First-principles data

With DFT-PBE, we obtain for ordered Mg0.5Cd0.5Te (P3m1) (+1.5% shear strain between [1-100] and [0001]) a hole mass (harmonic mean over directions) of 0.303 m_e, an energy relative to the unstrained cell of 0.261 meV/atom and a shear stress of 0.159 GPa.
Calculations on 3R-YCuO2 (-0.5% uniaxial strain along [0001]) with SevenNet-0 (machine-learned potential) yield a lowest optical phonon at the zone centre (negative if imaginary) of 117.7 cm⁻¹.
With DFT-PBE, we obtain for α-tungsten an elastic constant C44 of 145.3 GPa, a Poisson's ratio (Hill average) of 0.293, a longitudinal speed of sound in a polycrystal of 5.235 km/s, a transverse speed of sound in a polycrystal of 2.835 km/s and an elastic Debye temperature of 372.0 K. Measurements on W (Im-3m) find a C44 of 151 GPa (bcc, single crystal, 298 K), a Poisson's ratio of 0.28 (wire), a longitudinal speed of sound of 5.22 km/s (polycrystal, 295 K), a transverse speed of sound of 2887 m/s, or 2.887 km/s (293 K, annealed) and a Debye temperature of 400 K (calorimetric, low-temperature limit).
With PET-OMat-S (machine-learned potential), we obtain for CaFe2P2 (I4/mmm) a lowest optical phonon at the zone centre (negative if imaginary) of 193.1 cm⁻¹.
Calculations on ordered Cd0.5Zn0.5Se (P3m1) with PET-OMAD-S+D3(BJ) (machine-learned potential) yield a volume of 24.4 Å³ per atom.
With DFT-r2SCAN, we obtain for CaGa6 (Pm-3m) a formation energy of 0.14 eV per atom.
With HSE06@PBE, we obtain for 14H-silicon carbide (P3m1) a calculated band gap of 2.74 eV. Measurements on SiC (phase not stated) find a band gap of 2.3 eV (298 K, one of two polymorphs).
With SevenNet-0 (machine-learned potential), we obtain for kesterite Cu2ZnSnSe4 (I-4) a volume of 23.9 Å³ per atom. In the lab, Cu2ZnSnSe4 (I-42m) shows a volume of 22.93 Å³/atom (diffraction).
With DFT-PBEsol, we obtain for Cu2MnSn (Ama2) (remark: not the ground state) a longest distance from Cu to its first shell of neighbours of 2.932 Å.
Calculations on Ti2Sn3O10 (P4_2/mnm) with DFT-PBE yield a lowest optical phonon at the zone centre (negative if imaginary) of 74.09 cm⁻¹.
With vdW-DF-cx, we obtain for MgCdSSe (P3m1) (-1.2% biaxial strain in the (10-10) plane) a volume of 25.9 Å³ per atom.
With PET-OMat-S (machine-learned potential), we obtain for cubic barium tin oxide (Pm-3m) (at 6 GPa) a volume of 14.1 Å³ per atom. Measurements on BaSnO3 (Pm-3m) at ambient pressure find a volume of 13.87 Å³/atom (diffraction).